compound & symmetry & case & measured & theory & remark & result \\
\hline
δ-MoN & P63mc, #186 & under uniaxial strain of +3% in the [0001] direction & - & MS2 & - & density of states N(E) averaged over approximately EF ± 0.4 eV 0.425 states/eV per atom \\
Ba2TaSnO6 & P4/mmm & +3% biaxial strain in the (001) plane & - & GGA-PBEsol & - & a 4.227 Å; c lattice constant 16.32 Å; volumetric mass density 7.636 g/cm³; average nearest-neighbor distance 2.228 Å; smallest first-neighbour distance of oxygen 1.959 Å; longest center-to-vertex distance in the O coordination polyhedron 2.130 Å \\
Sr2PdO3 & Immm & +2% uniaxial strain along [001] & - & WC & - & total energy per atom referenced to zero strain 4.228 meV per atom; uniaxial stress (tension positive) 4.487 GPa \\
In3GaTeSe3 & P3m1, #156 & under uniaxial strain of -2% in the [0001] direction & - & PBE+D3(BJ) & - & average strain perpendicular to the loading direction 0.318 % \\
IrCu3 & C2/m, #12 & - & - & PET-OMat-S (machine-learned potential) & - & bulk modulus K 182 GPa \\
SnZrS2Se2 & P-3m1, #164 & - & - & PBE+D3(BJ) & doubtful: the gap is so narrow that the bands may be crossed or inverted & theoretical smallest valence-to-conduction band gap at the same k-point 0.943 eV \\
Mn2CoNi & Pmmm, #47 & P = 8 GPa & - & MEAM (force field) & - & atomic volume 11.1 A^3/atom \\
B2 TiCu & Pm-3m & started as CsCl type & TiCu (amorphous): density 6.25 g/cm³ & GGA-PBE & - & volumetric mass density 6.360 g/cm³; average nearest-neighbor distance 2.663 Å; a 3.075 Å; closest interatomic contact involving copper 2.663 Å \\
GeSi5 & Amm2, #38 & - & - & GGA-PBEsol & - & theoretical energy band gap 0.32 eV \\
spinel CdIn2Se4 & Fd-3m, #227 & - & CdIn2Se4 (P-42m): smallest direct gap 1.72 eV (photocurrent spectral response in a photoelectrochemical cell) & HSE & doubtful: the step to a band edge, which was taken from another method's bands, may not hold here & theoretical smallest valence-to-conduction band gap at the same k-point 1.007 eV \\
In4C2Ge & R3m, #160 & - & - & r2SCAN+rVV10 & - & density of states N(E) averaged over approximately EF ± 0.2 eV 0.283 states/eV per atom \\
GaAl6SbAs6 & Cm, #8 & - & - & PET-MAD-S 1.6 (machine-learned potential) & without LO-TO splitting & highest-frequency Γ mode without LO–TO splitting 378 cm-1 \\
Mn3Co2O5 & R-3m, #166 & - & - & GGA-PBE & - & magnetic moment 1.87 μB per atom \\
Hf2ZrSe6 & - & freestanding sheet, +1.5% in-plane biaxial strain & - & GGA-PBE & - & E_vac − E_VBM 5.54 eV \\
Pd2Au3Ag2Si3 & P2/m, #10 & - & - & GGA-PBEsol & - & volumetric mass density 11.15 g/cm³; average nearest-neighbor distance 2.538 Å; a 6.202 Å; lattice parameter b 2.828 Å; c lattice constant 9.837 Å; conventional unit cell angle β 107.6 deg \\
KScHf2O6 & I-42m & - & - & MACE-MPA-0 (machine-learned potential) & - & atomic volume 12.9 A^3/atom \\